Calculated properties

Formula & Symmetry & System & Theory & Remark & Result & expt. \\
\hline
RhCu2Al3 & Fmm2 & at 5 GPa & PET-OMat-S (machine-learned potential) & - & V/N 13.6 A^3/atom & - \\
cuprite-type silver(I) oxide & - & - & HSE03 & - & calculated minimum direct energy gap 1.065 eV & band gap = 1.2 eV (300 K) \\
tetragonal ordered Ge$_{2.5}$Sn$_{0.5}$N$_4$ & I$\bar{4}$, tetragonal & - & PBEsol & - & calculated bandgap energy 1.00 eV & - \\
rhombohedral VCr$_2$AlO$_6$ & R3, rhombohedral & -1% biaxial strain in the (0001) plane & SevenNet-0+D3(BJ) (machine-learned potential) & not the ground state & strain energy 1.766 meV/atom; mean biaxial stress (tension positive) -2.909 GPa & - \\
hexagonal Zr$_2$CO & P6$_3$/mmc, hexagonal & - & SevenNet-0 (machine-learned potential) & - & K$_0$ 195 GPa & - \\
vanadium ditelluride (VTe$_2$) & - & atomically thin sheet, +2.25% uniaxial strain in its plane, at right angles to a shortest lattice vector & PBE & - & mean distance to the closest neighbouring atom 2.708 Å; vertical height h between the lowest and highest atoms 3.439 Å; minimum distance from Te to its nearest neighbors 2.708 Å; maximum distance from Te to its first-shell neighbors 2.728 Å; lateral strain ε$_{lat}$ (in-plane) -0.433 % & - \\
trigonal Hf$_2$Zr$_3$TiN$_6$ & P3m1, trigonal & - & PBEsol & - & length of lattice vector a 3.169 Å; c 15.53 Å; density ρ 9.377 g/cm^3; mean distance to the closest neighbouring atom 2.224 Å; minimum distance from Hf to its nearest neighbors 2.221 Å; maximum distance from Hf to its first-shell neighbors 2.227 Å & - \\
orthorhombic tantala (Ta$_2$O$_5$) & Pmmn, orthorhombic & - & PET-OMAD-S (machine-learned potential) & doubtful & V/N 13.8 A^3/atom & Ta2O5 (Pmmm): volume = 12.73 Å³/atom (diffraction) \\
trigonal ordered Mg$_{0.25}$Zn$_{0.75}$Se & P3m1, trigonal & - & HSE06 & - & calculated bandgap energy 2.46 eV & - \\
orthorhombic copper diselenide (CuSe$_2$) & Pnnm, orthorhombic & +1.6% biaxial strain in the (001) plane, other dimensions held & PET-MAD-S 1.6 (machine-learned potential) & - & strain energy 5.175 meV/atom; mean biaxial stress (tension positive) 2.519 GPa & - \\
rhombohedral ordered In$_{0.5}$Ga$_{0.5}$P$_{0.5}$Sb$_{0.5}$ & R3m, rhombohedral & on the lattice of InGaAsSb & PBEsol & - & frequency of the lowest Γ-point optical mode (negative values denote imaginary frequencies) 50.75 1/cm & - \\
TaW3Si8 & I4/mmm & - & MACE-MPA-0 (machine-learned potential) & without LO-TO splitting & highest-frequency Γ mode without LO–TO splitting 409 1/cm & - \\